HSE06@PBE predicts that MgCdSe2 (space group P3m1) (constrained to the MgZnSe2 lattice) has a theoretical energy band gap of 2.57 eV. r2SCAN predicts that antifluorite Rb2Se (space group Fm-3m) (under 2 GPa pressure) has a theoretical smallest direct gap of 2.832 eV. PBE0 gives orthorhombic FeS2 (under 10 GPa pressure) a theoretical smallest direct gap of 3.478 eV. PBEsol predicts that D022 TiAl3 (+1.5% equibiaxial strain in (001), other strain components zero) has an average nearest-neighbor distance of 2.738 Å, a shortest Al–neighbor distance in the first coordination shell of 2.738 Å and a maximum distance from Al to its first-shell neighbors of 2.885 Å. MACE-MPA-0 (machine-learned potential) gives TiTaAl2 (space group P4/mmm) a ΔEf of -0.32 eV per atom. Experiment gives unstrained CdF2 (cubic fluorite, Fm-3m) a band gap of 8.0 eV. r2SCAN predicts that fluorite CdF2 (space group Fm-3m) (under biaxial strain of +2.4% in the (001) plane) has a theoretical energy band gap of 3.54 eV. PBEsol predicts that C14 SrMg2 (space group P63/mmc) (on the lattice of BaMg2) has an average nearest-neighbor distance of 3.401 Å and a mean distance d_avg of the 16 nearest atoms from the Sr site of 3.853 Å. r2SCAN gives Ca4SO3 (space group Pm-3m) an orientationally averaged effective hole mass (harmonic average) of 0.753 m0. PBEsol predicts that RhCuAl2 (space group P4/mmm) has a C13 of 143.5 GPa, a C33 of 205.3 GPa, a C44 of 111.1 GPa, a direction-averaged Drude plasma frequency of 6.044 eV, an intraband plasma energy for polarisation parallel to the basal plane of 5.479 eV and a free-carrier plasma energy in the c direction of 7.039 eV. PBEsol gives Co2P (space group Fm-3m) an electronic DOS in a window of about ±0.2 eV centered on the Fermi energy of 0.508 states/eV per atom, an average Fermi velocity of 5.024 10⁵ m/s, a GH of 123.4 GPa, a Hill Young's modulus EH of 318.1 GPa, a C11 of 475.6 GPa and a C12 of 138.4 GPa. In experiments on CaS (Fm-3m), the band gap is 4.43 eV (NaCl type, single crystal, 2 K, indirect, X conduction band to Gamma valence band). r2SCAN+rVV10 predicts that rock-salt CaS (space group Fm-3m) has a theoretical energy band gap of 2.76 eV. r2SCAN predicts that LuIn3 (space group Pm-3m) (remark: doubtful) has an average Fermi velocity of 7.538 10⁵ m/s. r2SCAN gives SrMg2Sb2 (space group P-3m1) a theoretical energy band gap of 1.33 eV. When Sn (alpha (diamond cubic), Fd-3m) is measured, the highest zone-centre phonon is 196.7 cm⁻¹ (film, 300 K, Raman mapping). GFN1-xTB (tight binding) predicts that alpha-Sn (under 4 GPa pressure) (remark: without LO-TO splitting) has a highest Γ-point phonon frequency of 229 cm⁻¹. In experiments on unstrained Ta2C (P-3m1), the resistivity is 49 μΩ cm (293 K). r2SCAN predicts that alpha-Ta2C (space group P-3m1) (+3% [0001] uniaxial strain, lateral dimensions fixed) has a basal-plane resistivity due to electron-phonon scattering at 300 K of 17.94 micro-ohm cm, an e-ph resistivity at 300 K (I ∥ c) of 15.24 micro-ohm cm, a total EPC strength λ of 0.213 and a conduction-electron mean free path at 300 K of 15.40 nm. PBEsol predicts that Si2P2O (space group Cmc21) has a ΔEf of -0.81 eV per atom. PBEsol gives HfTaSi (space group Ima2) an incompressibility of 185 GPa. PBEsol predicts that K4BrF3 (space group Pm-3m) has a volume per atom of 24.5 Å³ per atom. PBEsol gives GaScAl2N4 (space group R-3m) a ΔEf of -1.20 eV per atom. In experiments on GeO2 (P42/mnm), the volume is 9.26 Å³/atom (diffraction). MACE-MPA-0 (machine-learned potential) predicts that tetragonal GeO2 (Pnnm starting model) has a volume per atom of 9.7 Å³ per atom. As measured, unstrained KTaO3 (Pm-3m) has a smallest direct gap of 4.35 eV (single crystal, spectroscopic ellipsometry). PW91 gives KTaO3 (space group Pm-3m) (+2% biaxial strain in the (001) plane) a theoretical smallest direct gap of 2.646 eV. PBEsol gives 3R-CaGe2 an intrinsic resistivity at 300 K of 42.8 micro-ohm cm. r2SCAN predicts that VNbN2 (space group P-6m2) (constrained to the HfNbN2 lattice) has an electronic DOS in a window of about ±0.2 eV centered on the Fermi energy of 0.344 states/eV per atom, an average Fermi velocity of 2.797 10⁵ m/s, a direction-averaged Drude plasma frequency of 2.628 eV, an intraband plasma energy for polarisation parallel to the basal plane of 2.530 eV, a free-carrier plasma energy in the c direction of 2.813 eV and a direction-averaged resistivity scaling figure of merit (ρ0λ) of 22.25 10⁻¹⁶ Ω m². r2SCAN predicts that cristobalite-like BPO4 (+1.5% equibiaxial strain in (001), other strain components zero) has a me* of 0.56 m0. r2SCAN gives zinc-blende SiGe (space group F-43m) (-1.5% biaxial strain in the (001) plane, other dimensions held) an orientationally averaged effective hole mass (harmonic average) of 0.166 m0, a strain energy of 6.210 meV per atom and an average in-plane normal stress (+ tensile, − compressive) of -3.174 GPa. PET-OMAD-S (machine-learned potential) gives KNa3H4 (space group Pm-3m) a GH of 15.19 GPa, a Hill Young's modulus EH of 35.84 GPa, a max. Γ phonon freq. (computed cell) of 938.9 cm⁻¹, an energy relative to the composition-weighted average of NaH and KH in their Fm-3m forms of 43.02 meV per atom, a Hill-averaged Poisson ratio of 0.180 and a longitudinal sound velocity vl (polycrystalline) of 5.200 km/s. Measurements on unstrained BP (F-43m) find a band gap of 2.0 eV (298 K). PBE0@PBE gives wurtzite BP (space group P63mc) (+1.6% biaxial strain in the (11-20) plane) a theoretical energy band gap of 2.29 eV. r2SCAN gives GaAlN2 (space group R3m) a volume per atom of 10.9 Å³ per atom. LDA gives Al3PSb2 (space group I-4m2) an orientationally averaged effective hole mass (harmonic average) of 0.212 m0. PBEsol gives Ga2YN3 (space group P3m1) a density of 5.578 g/cm^3, an average nearest-neighbor distance of 1.992 Å, an a of 3.338 Å, a c-axis lattice parameter of 8.342 Å and a mean distance d_avg of the 4 nearest atoms from the Y site of 2.183 Å. PBEsol predicts that L12 TiPd3 (space group Pm-3m) (on the lattice of TiZn3) has an average nearest-neighbor distance of 2.726 Å and a mean distance d_avg of the 12 nearest atoms from the Pd site of 2.726 Å. PBEsol predicts that D022 VAl3 (under uniaxial strain of +3% in the [110] direction) (remark: doubtful) has an electronic DOS in a window of about ±0.2 eV centered on the Fermi energy of 0.214 states/eV per atom.